With r2SCAN, we obtain for Si2SeCTe5 [P3m1] (P = 4 GPa) (remark: doubtful: the cell's symmetry or starting geometry may have kept it from a lower structure) a density of states within about 0.2 eV of the Fermi level of 0.526 states/eV per atom.

With PET-OMat-S (machine-learned potential), we obtain for GeBi2Te4 [I-4m2] a lowest optical phonon at the zone centre (negative if imaginary) of -98.27 cm⁻¹.

With PBEsol, we obtain for wurtzite magnesium telluride [P6_3mc] (uniaxial strain ∥ [1-100]: +1%) a mean electron mass of 0.17 electron masses.

With PBE, we obtain for LaIrPb3 [I4mm] a lowest optical phonon at the zone centre (negative if imaginary) of 40.50 cm⁻¹.

With PET-OMat-S (machine-learned potential), we obtain for TlGeI3 [P2_1/m] a volume of 42.2 Å³ per atom.

With PET-OMat-S (machine-learned potential), we obtain for Ga4P2AsSb [Cm] an energy of formation of -0.29 eV per atom.

With HSE06@PBE, we obtain for GaAl3As4 [Amm2] a theoretical smallest direct gap of 1.895 eV. Measurements on Ga0.25Al0.75As (alloy, F-43m) find a smallest direct gap of 2.42 eV (300 K, Schottky barrier photoresponse).

With LDA (VWN), we obtain for ZrNb2N3 (zirconium niobium nitride) [P-3m1] (in the TiNb2N3 lattice) a density of states within about 0.2 eV of the Fermi level of 0.381 states/eV per atom.

With PBEsol, we obtain for intermetallic Ru5Rh [P-3m1] (+1.2% (0001) biaxial strain) a density of states within about 0.4 eV of the Fermi level of 0.948 states/eV per atom.

With r2SCAN, we obtain for GeGa3SbS7 [P3m1] a density of states within about 0.4 eV of the Fermi level of 0.083 states/eV per atom.

Calculations on rock-salt CaO [Fm-3m] (at 0.5 GPa) with PBE yield a volume of 14.0 Å³ per atom. Experiment gives CaO (Fm-3m) at ambient pressure a volume of 13.92 Å³/atom (300 K, diffraction).

With EAM (force field), we obtain for intermetallic Fe5Co4Ni [P4/mmm] (-0.5% (001) biaxial strain) a volume of 11.4 Å³ per atom.

With PET-OMat-S (machine-learned potential), we obtain for ordered Ta0.125Nb0.875C [P2/m] (+1% (001) biaxial strain) an energy relative to the unstrained cell of 3.184 meV/atom and a mean in-plane stress, positive in tension of 4.473 GPa.

Calculations on YInN2 (yttrium indium nitride) [P4/mmm] (+2% [110] uniaxial strain, lateral dimensions fixed) with PBE (remark: doubtful) yield a density of states within about 0.2 eV of the Fermi level of 0.038 states/eV per atom.

With PBE, we obtain for Ta3Mo2VC6 (tantalum molybdenum vanadium carbide) [Pm] (-1.5% (100) biaxial strain) a lattice constant a of 5.482 Å, a lattice constant b of 3.061 Å, a lattice constant c of 7.472 Å, a density of 11.36 g/cm³, a mean distance to the nearest neighbour of 2.135 Å and a shortest distance from C to its first shell of neighbours of 2.047 Å.

With MACE-MPA-0 (machine-learned potential), we obtain for Fe3CoB2 (iron cobalt boride) [Fmm2] (uniaxial strain ∥ [010]: +0.8%) an energy relative to the unstrained cell of 0.647 meV/atom and a uniaxial stress, positive in tension of 2.901 GPa.

With PET-OMat-S (machine-learned potential), we obtain for WMoS3Se [P3m1] (remark: doubtful: it includes the strain energy of another functional's geometry) an energy of formation of -0.76 eV per atom.

Calculations on MnTe [P63/mmc] with PBE yield a density of states at the Fermi level of 1.029 states/eV per atom, a mean Fermi velocity of 2.808 10⁵ m/s, a spin polarisation near the Fermi level of -33.11 % and a largest spin moment on one atom of 2.051 μB. In experiments on MnTe (NiAs type, P63/mmc), the ordered moment is 5 μB (for Mn).

With HSE06@PBE, we obtain for potassium hexafluorosilicate (K2SiF6) [Fm-3m] (+0.5% (111) biaxial strain) a theoretical band gap of 10.41 eV. Measurements on unstrained K2SiF6 (Fm-3m) find an optical gap of 9.6 eV (powder, 7.3 K, exciton peak in synchrotron VUV luminescence excitation spectrum).

Calculations on MgHg5O6 [Cm] with PBE yield a mean distance from the Hg site to its 4 nearest neighbours of 2.295 Å.

Calculations on ordered Hf0.5Zr0.5O2 [Pc] (-0.5% (001) biaxial strain) with HSE06 yield a theoretical smallest direct gap of 5.939 eV.

Calculations on ordered NiGe0.5Si0.5 [P2_1] (+1% (001) biaxial strain) with PET-OMat-S (machine-learned potential) yield an energy relative to the unstrained cell of 0.826 meV/atom and a mean in-plane stress, positive in tension of 1.130 GPa.

Calculations on Si3CGe2 [P3m1] (+2.25% (0001) biaxial strain) with PBEsol yield a lattice constant a of 3.724 Å, a lattice constant c of 9.034 Å, a density of 3.696 g/cm³, a mean distance to the nearest neighbour of 2.171 Å, a shortest distance from C to its first shell of neighbours of 1.902 Å and a longest distance from C to its first shell of neighbours of 1.902 Å.

Calculations on Hf2NbCN2 [Imm2] with LAK yield an energy of formation of -1.43 eV per atom.

Calculations on ordered Al1.5Ga0.5Se3 [R3] with PBEsol yield a hole mass (harmonic mean over directions) of 0.472 m_e.

With r2SCAN, we obtain for NaLaZr2O6 (sodium lanthanum zirconium oxide) [P4/mmm] (P = 8 GPa) (remark: doubtful) a hole mass (harmonic mean over directions) of 1.420 m_e.

With PBE, we obtain for TiCrC2 (titanium chromium carbide) [R-3m] (-0.8% (0001) biaxial strain) a density of states within about 0.2 eV of the Fermi level of 0.462 states/eV per atom and a mean Fermi velocity of 2.916 10⁵ m/s.

Calculations on 2H-gallium arsenide (uniaxial strain ∥ [11-20]: -0.75%) with PET-MAD-S 1.6 (machine-learned potential) yield a lowest optical phonon at the zone centre (negative if imaginary) of 64.14 cm⁻¹.

With PBE, we obtain for hafnium nitride (HfN) [P6_3/mmc] (+1.6% [0001] uniaxial strain, lateral dimensions fixed) (remark: without LO-TO splitting) a top optical phonon of 609 cm⁻¹.

With PBEsol, we obtain for ScCu2AlO4 (scandium copper aluminum oxide) [C2/m] (shear strain of +4.5% between the [010] and [100] directions) a mean distance to the nearest neighbour of 1.882 Å, a shortest distance from Cu to its first shell of neighbours of 1.846 Å and a longest distance from Cu to its first shell of neighbours of 1.848 Å.

With PBE, we obtain for intermetallic TiW3 [Ama2] an energy of formation of 0.05 eV per atom.

Calculations on wurtzite ZnS [P63mc] (started as wurtzite) with PBEsol yield an energy relative to the P63mc (form 1) structure of 2.16 meV/atom.